DFT results

RhLaGe3 (I4mm, no. 107), at the lattice parameters of LaCoGe3
functional: PBEsol
remark: without LO-TO splitting
highest phonon wavenumber at q = 0 (without LO–TO splitting): 296 1/cm
observed: unstrained RhLaGe3 (body-centred tetragonal, non-centrosymmetric, I4mm): highest zone-centre phonon 267.1 cm⁻¹ (single crystal, 10 K, Raman scattering)

LiCu2Ge (Fm-3m)
functional: PBEsol
volume per atom: 12.2 Å³ per atom
observed: volume 12.78 Å³/atom (diffraction)

Mo2V3 (R-3m, no. 166), -1.5% axial strain in the [0001] direction
functional: r2SCAN
remark: without LO-TO splitting
highest phonon wavenumber at q = 0 (without LO–TO splitting): 278 1/cm

Au8Cr (I4/mmm, no. 139)
functional: MN15-L
mean density of states in a window of roughly ±0.2 eV centred on EF: 0.267 states/eV per atom
spin polarisation near the Fermi level: -10.50 %
largest local spin magnetic moment μ_spin: 4.108 Bohr magnetons

Ti2SSeTe2 (P3m1)
functional: rVV10
bulk modulus K: 33 GPa

Zn3Mg2Te5 (I-4m2, no. 119)
functional: r2SCAN+D3(BJ)
heat of formation: -0.72 eV per atom

wurtzite InSb (P63mc)
functional: PET-OMAD-S (machine-learned potential)
volume per atom: 34.6 Å³ per atom
observed: InSb (F-43m): volume 33.98 Å³/atom (diffraction)

Cu2ZnSnS3Se (P1), +2% uniaxial strain along [010], other dimensions held
functional: HSE06
calculated bandgap: 1.14 eV

CaSrBa2 (F-43m, no. 216)
functional: r2SCAN
heat of formation: 0.01 eV per atom

CdGaPSe (R3m)
functional: HSE06
calculated bandgap: 1.52 eV

InK2F5 (P4/mmm, no. 123)
functional: HSE06
remark: without LO-TO splitting
highest phonon wavenumber at q = 0 (without LO–TO splitting): 557 1/cm

CsRb3Pd2Te4 (C2)
functional: vdW-DF-C09
ΔH_mix relative to Cs2PdTe2 (Immm) and Rb2PdTe2 (Immm): 2.892 meV per atom

zinc-blende CdTe (F-43m, no. 216), strained +2.25% in shear between [110] and [001]
functional: sX-LDA
calculated smallest direct gap: 1.118 eV
observed: unstrained CdTe (zinc blende, F-43m): band gap 1.5 eV

AlCd2AgS4 (I-42m, no. 121)
functional: PET-MAD-S 1.6 (machine-learned potential)
bulk modulus K: 62 GPa

blue gold (In2Au)
functional: BEEF-vdW
calculated bandgap: 0.00 eV
observed: band gap 0 eV (a metal, no gap)

GaMoNbTi (P4mm, no. 99)
functional: PET-OMat-S (machine-learned potential)
remark: without LO-TO splitting
highest phonon wavenumber at q = 0 (without LO–TO splitting): 265 1/cm

InSrN (P4/nmm, no. 129)
functional: HSE12s
calculated bandgap: 0.00 eV

La4Ti3O12 (R-3), +1.5% biaxial strain in the (0001) plane
functional: DD-RSH-CAM
calculated smallest direct gap: 5.510 eV
observed: unstrained La4Ti3O12 (R-3): band gap 3.95 eV (powder, diffuse reflectance onset)

Ga2SeS (R3m), -0.5% uniaxial strain along [1-100]
functional: SevenNet-l3i5+D3(BJ) (machine-learned potential)
strain energy per atom: 0.131 meV per atom
stress along the uniaxial loading direction (positive for tension): -0.369 GPa

InLuO3 (Imma, no. 74)
functional: PBEsol+D3
calculated bandgap: 1.72 eV

wurtzite InN (P63mc)
functional: r2SCAN
a: 3.548 Å
cell length c: 5.721 Å
density: 6.861 g cm⁻³
average nearest-neighbor distance: 2.161 Å
average distance from N to its 4 nearest neighbors: 2.164 Å
observed: a = 3.54, c = 5.74 Å (wurtzite), density 6.81 g/cm³ (298 K)

Cu2MgSrSi2 (P-3m1, no. 164)
functional: PBEsol
remark: without LO-TO splitting
highest phonon wavenumber at q = 0 (without LO–TO splitting): 310 1/cm

GaInB2N4 (I-42m, no. 121)
functional: PBEsol on HSE06 bands+SOC
μh (⊥ c, 300 K): 90.34 cm² V⁻¹ s⁻¹
μh along c at 300 K: 87.70 cm² V⁻¹ s⁻¹
μh along the stress axis at 300 K: 87.70 cm² V⁻¹ s⁻¹
average hole mobility perpendicular to the stress at 300 K: 90.34 cm² V⁻¹ s⁻¹

AgPdYGe2 (I-4m2, no. 119)
functional: HSE06
remark: without LO-TO splitting
highest phonon wavenumber at q = 0 (without LO–TO splitting): 279 1/cm